At the PBE level, rhombohedral AlGaO3 in R3c, No. 161 (-1% biaxial strain in the (0001) plane) shows an electron effective mass m* of 0.33 mₑ.
According to r2SCAN, a sheet of Ge4SSe7 (remark: doubtful) has a work function of 5.9 eV.
According to GLLB-SC, MgPbHfTiO6 in Amm2 (at 6 GPa) has an electron effective mass m* of 1.14 mₑ.
At the PBEsol level, monoclinic TaLaBa2O6 in C2/m, No. 12 shows a unit-cell parameter a of 10.49 Å, a b lattice parameter of 6.063 Å, a c-axis length of 6.148 Å, a mass density of 7.173 g/cm³, an average nearest-neighbor distance of 2.178 Å and a conventional unit cell angle β of 125.1 degrees.
At the r²SCAN+D3(BJ) level, tetragonal SnZnCu2O4 in P4mm, No. 99 (at 4.5 GPa) shows a relative change in volume ΔV/V_0 of -10.77 %.
According to PBE, hexagonal ReTiSe4 in P-6m2, No. 187 (remark: doubtful: it includes the strain energy of another functional's geometry) has a ΔH_f of -0.5 eV/atom.
At the SevenNet-0 (machine-learned potential) level, rhombohedral LiHTaNbO6 in R3, No. 146 shows an average volume per atom of 10 Å³ per atom.
At the B3LYP level, cubic ordered Sn0.5Si0.5O2 in F-43m, No. 216 shows a computed electronic band gap of 4.8 eV.
At the PET-MAD-S 1.6 (machine-learned potential) level, a 2D slab of stannous chloride shows an average in-plane Young's modulus Y_2D of 17.29 N/m.
According to PBEsol, orthorhombic Pt2MoSi3 in Pmc2_1, No. 26 (-1.5% uniaxial strain along [001]) has a distance from Mo to its farthest first-shell neighbor of 2.914 Å and an average lateral strain of 0.388 %.
According to r²SCAN+D3(BJ), monoclinic MoNbSe4 in Cm, No. 8 (-0.75% uniaxial strain along [100]) has a unit-cell parameter a of 12.71 Å, a b lattice parameter of 3.390 Å, a c-axis length of 5.875 Å, a mass density of 6.701 g/cm³, an average nearest-neighbor distance of 2.545 Å and a minimum first-shell distance around Nb of 2.566 Å.
According to HSE06@PBE, MgSn2ZnO4 in I4mm has a computed minimum direct energy gap of 2.284 eV.
At the r2SCAN level, a 2D slab of carbon (+1% biaxial strain in its plane) shows a total energy per atom referenced to zero strain of 6.876 meV per atom and an avg. in-plane σ_2D (tension > 0) of 4.115 N/m.
According to PBEsol, MoPtNi in Imm2 (+2% uniaxial strain along [001]) has a distance from Pt to its farthest first-shell neighbor of 2.700 Å and an average lateral strain of -0.626 %.
At the MACE-MPA-0 (machine-learned potential) level, Ba2PbSnO6 in P4/mmm (-0.75% uniaxial strain along [100]) shows a total energy per atom referenced to zero strain of 0.452 meV per atom and a stress along the uniaxial loading direction (positive for tension) of -1.242 GPa.
At the HSE06 level, Sn3S2Se4 in P-3m1 (P-3m1 order with 17% unlike pairs) shows a computed electronic band gap of 1.2 eV.
At the PET-OMat-S (machine-learned potential) level, orthorhombic ordered Ga0.5In0.5As0.5Sb0.5 in Pmm2, No. 25 shows an average volume per atom of 30 Å³ per atom.
In experiments on unstrained PrOCl (P4/nmm), the volume is 18.63 Å³/atom (diffraction). According to LDA, PrOCl in P4/nmm (-1.5% biaxial strain in the (001) plane) has an average volume per atom of 17 Å³ per atom.
At the HSE06@PBE level, orthorhombic CdCaSbI in Pmm2, No. 25 (at 1 GPa) shows a computed electronic band gap of 1.8 eV.
In experiments on Fe (Im-3m), the saturation moment per atom is 2.219 μB (bcc). According to LDA+SOC, bcc Fe in Im-3m has a magnetic moment of 2.2 μ_B/atom.
According to EAM (force field), orthorhombic MoWTiTa in Pmmn, No. 59 (+1.5% uniaxial strain along [100]) has a total energy per atom referenced to zero strain of 2.295 meV per atom and a stress along the uniaxial loading direction (positive for tension) of 2.902 GPa.
At the PBE level, orthorhombic CdZnSb2O7 in Imma, No. 74 shows a hole effective mass (harmonic mean over directions) of 3.027 mₑ.
According to r2SCAN, rutile tungsten dioxide in P4_2/mnm, No. 136 has a DOS near E_F (about ±0.2 eV) of 0.269 states/eV per atom.
According to LDA, BSb in F-43m has a G_VRH of 91.61 GPa, a VRH Young's modulus of 215.9 GPa, an elastic tensor component C11 of 204.1 GPa, an elastic tensor component C12 of 65.76 GPa and an elastic tensor component C44 of 110.5 GPa.